Calculations on dipotassium hexafluoronickelate (space group Fm-3m) with DFT-LDA yield a calculated band gap of 1.44 eV.

Calculations on neutral W on the Se site (site 3 of 7) in W2Re2SSe7 (space group P1) (24-atom cell, from the pure elements) with rVV10 yield a defect formation energy of 4.43 eV.

With DD-r²SCANH, we obtain for a Pb-on-Ge substitution (next to 1 Al and 3 Ge) in AlGeP (space group P3m1) (1 in 8) a calculated width of the largest electronic gap close to E_F of 0.772 eV and a calculated HOMO-LUMO energy gap ΔE_HL of 0.772 eV.

With HSE, we obtain for a Nb-on-vanadium substitution in kagome-staircase nickel orthovanadate (1 in 4) a calculated width of the largest electronic gap close to E_F of 3.514 eV, a calculated HOMO-LUMO energy gap ΔE_HL of 3.514 eV, a net spin magnetic moment per cell of 12 Bohr magnetons and a highest spin magnetic moment among all atomic sites of 1.728 Bohr magnetons. Experimentally, undoped Ni3V2O8 (Kagome staircase, commensurate antiferromagnetic state, Cmce) has a band gap of 2.35 eV (single crystal, 1.6 K, optical absorption).

Calculations on TaWSe4 (space group Pmma) with rVV10 yield a lowest zone-centre optic mode frequency (negative when imaginary) of 17.69 cm-1.

With HSE, we obtain for neutral Sc on the Ga site (next to 5 Ga, 5 Ni and 2 Sc) in ScNi5Ga7 (space group C2) (26-atom cell) a density of states within about 0.4 eV of the Fermi energy of 0.344 states/eV per atom.

With BEEF-vdW, we obtain for a Mo-on-Hf substitution (13-fold site) in Hf3Cu (space group P4/mmm) (1 in 24) a density of states within about 0.4 eV of the Fermi energy of 0.924 states/eV per atom.

Calculations on a Ga-on-Ge substitution (8-fold site) in Y2Pt4InGe3 (space group C222) (1 in 9) with GGA-PBEsol yield a substitution energy E_sub of -0.21 eV.

Calculations on a Zn-on-Mn substitution (site 2 of 3) in Mn4CrO8 (space group C2/m) (1 in 8) with v2-sregTM (remark: not the ground state) yield a density of states within about 0.4 eV of the Fermi energy of 0.216 states/eV per atom, a spin polarization near E_F of -53.16 %, a net spin magnetic moment per cell of 30.63 Bohr magnetons and a highest spin magnetic moment among all atomic sites of 4.344 Bohr magnetons.

With optB88-vdW, we obtain for HfZr2NbN4 (space group R-3m) a calculated band gap of 0.00 eV.

Calculations on W3Ir (space group Pm-3n) with vdW-DF-C09 yield a formation energy from the elements of -0.02 eV per atom.

Calculations on a Hf-on-Ti substitution in Ti2Co3Si (space group P63/mmc) (1 in 12) with HSE (remark: doubtful: it includes the strain energy of another functional's geometry) yield a substitution energy E_sub of -0.10 eV.

Calculations on a Ta-on-Ag substitution in Ti2Ag (space group I4/mmm) (1 in 9) with r²SCAN yield a density of states within about 0.4 eV of the Fermi energy of 0.750 states/eV per atom.

Calculations on PtAuCuIn (space group I-4m2) with HSE (remark: doubtful: it includes the strain energy of another functional's geometry) yield a formation energy from the elements of -0.33 eV per atom.

Calculations on a Ru-on-vanadium substitution in rutile vanadium(IV) oxide (space group P42/mnm) (25% Ru) with DFT-LDA yield a density of states within about 0.4 eV of the Fermi energy of 0.644 states/eV per atom, a spin polarization near E_F of 18.98 %, a net spin magnetic moment per cell of 0.751 Bohr magnetons and a highest spin magnetic moment among all atomic sites of 0.354 Bohr magnetons.

Calculations on the LaGaSe2 (110) surface (space group Pmc21) (10.2 Å film) with GGA-PBEsol yield an electron affinity of 3.62 eV.

Calculations on Cd2HgSeTe2 (space group Cm) with Stillinger-Weber (force field) yield a G_H of 20.36 GPa, a VRH-averaged elastic modulus E of 53.18 GPa, a ν (Hill average) of 0.306, a longitudinal sound speed in the polycrystalline material of 3.316 km/s, an aggregate shear-wave velocity V_S of 1.753 km/s and a Debye characteristic temperature from elastic data of 184.3 K.

Calculations on a Ge-on-P substitution in Zn4P6N12O (space group I-43m) (1 in 12) with r²SCAN yield a cell parameter a of 8.064 Å, a mean distance between the dopant and its 4 nearest neighbours of 1.803 Å and a change in average atomic volume of 1.542 %.

With PET-OMat-S (machine-learned potential), we obtain for Au3TaSe3S (space group R3m) a G_H of 13.56 GPa, a VRH-averaged elastic modulus E of 34.97 GPa, an ω_max(Γ) of the simulation cell of 353.8 cm-1, an E_mix (ref. Au3TaSe4 and Au3TaS4, both P-43m) of -0.001 meV per atom, a ν (Hill average) of 0.289 and a longitudinal sound speed in the polycrystalline material of 2.485 km/s.

With GGA-PBEsol, we obtain for KIn2F7 (space group Cmmm) a mean atomic volume of 15.1 Å3/atom. Experimentally, KIn2F7 (P21/m) has a volume of 14.44 Å³/atom (diffraction).

Calculations on ZrNi3Zn2 (space group P-3m1) with r²SCAN yield a mean atomic volume of 13.1 Å3/atom.

With vdW-DF2, we obtain for the Ti2Sn (001) surface (space group I4/mmm) (9.0 Å film) a density of states within about 0.2 eV of the Fermi energy of 2.244 states/eV per atom.

With HISS, we obtain for AgAu3Sn (space group C2/c) a density of states within about 0.2 eV of the Fermi energy of 0.212 states/eV per atom.

Calculations on a Ta-on-W substitution (site 1 of 2) in W3O8 (space group P2/c) (1 in 12) with GGA-PBEsol yield a substitution energy E_sub of -2.66 eV.

With B1WC, we obtain for a neutral O monovacancy (next to 5 Li and 1 Np) in Li4NpO5 (space group I4/m) (30-atom cell) (remark: doubtful: the moment doesn't fit the electron count, so bands are partly filled on this k-mesh) a calculated width of the largest electronic gap close to E_F of 1.336 eV, a calculated HOMO-LUMO energy gap ΔE_HL of 0.000 eV, a net spin magnetic moment per cell of 4.001 Bohr magnetons and a highest spin magnetic moment among all atomic sites of 1.497 Bohr magnetons.

With r²SCAN, we obtain for RbErO2 (space group R-3m) a calculated band gap of 2.80 eV.

Calculations on a Zr-on-Ti substitution (8-fold site) in Ti5NiSb3 (space group P63/mcm) (1 in 20) with GGA-PBEsol yield a density of states within about 0.4 eV of the Fermi energy of 0.793 states/eV per atom.

With GGA-PBEsol, we obtain for As substituting for Si (next to 3 Ge and 1 Si) in Ge3Si (space group C2) (1 in 6) a substitution energy E_sub of 0.26 eV.

With DD-r²SCANH, we obtain for MgZnSe2 (space group Cm) a calculated band gap of 3.50 eV.

With GGA-PBEsol, we obtain for neutral Ge on the Se site in Cu2GeSeTe2 (space group Cmc21) (36-atom cell) (remark: doubtful: it relaxed to a cell whose proportions differ from the given one's by over 8%) a density of states within about 0.4 eV of the Fermi energy of 0.322 states/eV per atom.

With PET-OMat-S (machine-learned potential), we obtain for a neutral Ga vacancy (next to 3 P and 1 Sb) in InGa4P4Sb (space group Imm2) (30-atom cell, from the pure elements) a defect formation energy of 1.17 eV.

With DFT-LDA, we obtain for the Zr2N2O (001) surface (space group C2/m) (12.2 Å film) (remark: doubtful: it includes the strain energy of another functional's geometry) a surface energy γ of 1.01 J/m².